CsVTe2 (space group C2/m) by r2SCAN+rVV10 (remark: the magnetic order is undecided) => total magnetic moment per atom 0.0 Bohr magnetons per atom
CsNO2 (space group Amm2) by r2SCAN+rVV10 => bulk elastic modulus 22 GPa
Ti4ON3 (space group Pm-3m) by GGA-PBE => cell volume per atom 10 Å3/atom
cubic perovskite thallium cadmium chloride by r2SCAN+rVV10 => ρ 5.16 g/cc, energy relative to the most stable decomposition products 55 meV/atom, crystal binding energy relative to isolated atoms 2.85 eV/atom [measured: TlCdCl3 (phase not stated): density = 5.31 g/cm³]
ScFe3Co2 (space group P6/mmm) by GGA-PBE => largest atomic magnetic moment 2.33 μB, magnetization 1.36 T, absolute value of the spin polarization at EF 49 %, E(lowest non-FM order) − E(FM) 72.5 meV per magnetic atom
Y3CrAl3Ge2 (space group P-62m) by GGA-PBE => cell volume per atom 20 Å3/atom
MnFeO2 (space group C2/m), gap: own, wavelength: 589, thickness: 500 by r2SCAN+U => calculated offset of the absorption edge above Eg 1.46 eV, calculated Kane energy parameter of the lowest vertical band-to-band transition 0.00 eV, refractive index n (λ = 589 nm) 2.31, birefringence (λ = 589 nm) 0.036
WFeP (space group P-62m) by GGA-PBE => formation enthalpy -0.4 eV/atom
KVN2 (space group I-42d) by derived from VASP (r2SCAN) and from the RPA on formation and cohesion (on r2SCAN's orbitals) => RPA correction to the DFT formation energy 0.27 eV/atom
low-cristobalite gallium phosphate by DD-r2SCANH with spin-orbit coupling => excess of the smallest direct bandgap over the fundamental bandgap at the DD-r2SCANH level 0.00 eV
Mn2TlAsTe (space group P3m1) by r2SCAN+rVV10 => cell volume per atom 27 Å3/atom
TlLaZrS6 (space group Pmmm) by r2SCAN+rVV10 => cell volume per atom 24 Å3/atom
CsSrMn3As3 (space group P4/nmm) by r2SCAN+rVV10 => formation enthalpy -0.8 eV/atom
SnNb2O6 (tin niobate) (space group C2/c) by HSE06 hybrid DFT => calculated electronic band gap 2.7 eV [measured: band gap = 2.3 eV]
RbCuGeS3 (space group P2221) by HSE06 hybrid DFT => calculated electronic band gap 2.2 eV
Mg2V2O7 (magnesium pyrovanadate) (space group C2/m) by r2SCAN meta-GGA => calculated electronic band gap 2.9 eV